Relaxed structures from a DFT study of interstitial H in Al2O3 (R-3c)

They can include metastable forms and reference structures, such as a clean host or a free molecule. Learned potentials proposed many of the starting structures, and made any amorphous part.

A periodic cell (Al32HO48, charge +1), relaxed in r2SCAN with forces of up to 0.29 eV/Å left:
81
Lattice="-4.7595 -8.2436 0 -9.5189 0 0 -4.7595 -2.7479 -8.6638" pbc="T T T"
Al -11.822 -4.077 -8.482
Al -14.263 -8.234 -8.419
Al -9.5 -8.23 -8.428
Al -7.124 -4.093 -8.411
O -13.333 -9.591 -7.568
O -8.578 -9.597 -7.575
O -15.915 -8.331 -7.576
O -11.147 -8.343 -7.581
O -13.551 -6.727 -7.571
O -8.792 -6.741 -7.577
O -10.964 -5.471 -7.589
O -6.208 -5.482 -7.577
O -8.774 -4.211 -7.571
O -11.142 -2.61 -7.581
O -6.382 -2.618 -7.571
O -13.431 -4.197 -7.499
Al -11.874 -6.873 -6.772
Al -7.17 -6.874 -6.738
Al -9.499 -2.722 -6.732
Al -4.751 -2.688 -6.707
H -12.729 -4.701 -6.504
Al -16.634 -9.595 -6.25
Al -11.89 -9.59 -6.249
Al -14.424 -5.526 -6.241
Al -9.509 -5.462 -6.248
O -12.642 -5.409 -5.578
O -14.987 -9.704 -5.406
O -10.241 -9.7 -5.403
O -12.615 -8.057 -5.415
O -7.863 -8.114 -5.412
O -15.215 -6.879 -5.394
O -10.457 -6.829 -5.405
O -7.856 -5.589 -5.412
O -10.237 -3.98 -5.403
O -5.485 -3.99 -5.417
O -12.803 -2.707 -5.389
O -8.044 -2.716 -5.404
Al -14.263 -8.227 -4.559
Al -9.497 -8.222 -4.57
Al -7.133 -4.099 -4.564
Al -11.856 -4.04 -4.506
Al -7.13 -6.853 -4.072
Al -9.489 -2.717 -4.083
Al -4.743 -2.72 -4.069
Al -11.84 -6.894 -4.043
O -13.516 -6.93 -3.281
O -11.167 -5.366 -3.265
O -10.944 -8.243 -3.239
O -6.191 -8.222 -3.23
O -8.78 -6.959 -3.247
O -6.392 -5.365 -3.249
O -8.581 -4.098 -3.241
O -3.814 -4.094 -3.243
O -11.133 -2.829 -3.22
O -6.392 -2.844 -3.244
O -8.764 -1.228 -3.246
O -4.004 -1.238 -3.239
Al -9.502 -5.474 -2.405
Al -4.742 -5.47 -2.407
Al -7.118 -1.365 -2.418
Al -2.357 -1.348 -2.392
Al -14.255 -8.224 -1.912
Al -9.487 -8.224 -1.917
Al -11.887 -4.101 -1.897
Al -7.117 -4.108 -1.919
O -12.6 -8.33 -1.086
O -7.84 -8.334 -1.073
O -10.23 -6.74 -1.084
O -5.463 -6.739 -1.085
O -12.802 -5.476 -1.079
O -8.043 -5.473 -1.074
O -10.234 -4.225 -1.084
O -5.467 -4.214 -1.082
O -7.847 -2.611 -1.078
O -3.08 -2.613 -1.069
O -5.647 -1.36 -1.091
O -10.395 -1.353 -1.044
Al -9.494 -2.76 -0.259
Al -11.879 -6.842 -0.235
Al -7.115 -6.849 -0.241
Al -4.731 -2.735 -0.238
